First-principles data

## YMgAl (#189)
r2SCAN meta-GGA results
average volume per atom: 24 Å^3/atom

## half-Heusler MgCuSn
r2SCAN meta-GGA results
average volume per atom: 20 Å^3/atom
experimental value: volume 20.09 Å³/atom (diffraction)

## Cs₂GeO₃ (#12)
r2SCAN+rVV10 results
average volume per atom: 24 Å^3/atom
experimental value: Cs2GeO3 (P21/c): volume 22.51 Å³/atom (diffraction)

## SnB₂O₃F₂ (#157)
r2SCAN meta-GGA results
average volume per atom: 11 Å^3/atom

## HfSnO₄ (#30)
HSE06 hybrid DFT results
average volume per atom: 12 Å^3/atom

## SnNb2S4 (R-3m)
r2SCAN meta-GGA results
average volume per atom: 21 Å^3/atom

## Na4CuAgSb2 (Amm2)
r2SCAN+rVV10 results
average volume per atom: 25 Å^3/atom

## KTlO₂ (#166)
r2SCAN+rVV10 results
average volume per atom: 15 Å^3/atom

## CaNiAsH₂ (#194)
r2SCAN meta-GGA results
average volume per atom: 12 Å^3/atom

## MgHg₂F₄ (#107)
r2SCAN+rVV10 results
average volume per atom: 18 Å^3/atom

## CsCl-type PdBe
r2SCAN meta-GGA results
average volume per atom: 11 Å^3/atom
experimental value: volume 11.13 Å³/atom (diffraction)

## MgAl₂O₄ (#155)
r2SCAN meta-GGA results
average volume per atom: 16 Å^3/atom
experimental value: MgAl2O4 (Fd-3m): volume 9.45 Å³/atom (diffraction)

## ScRu₂Si₂ (#57)
DFT (PBEsol) results
average volume per atom: 14 Å^3/atom

## TlLu2GaS4 (R-3m)
HSE06 hybrid DFT results
average volume per atom: 24 Å^3/atom

## Nb₃Rh₄Pd₂B₆ (#1)
r2SCAN meta-GGA results
average volume per atom: 11 Å^3/atom

## Pt2CuAl4 (R-3m)
r2SCAN meta-GGA results
average volume per atom: 15 Å^3/atom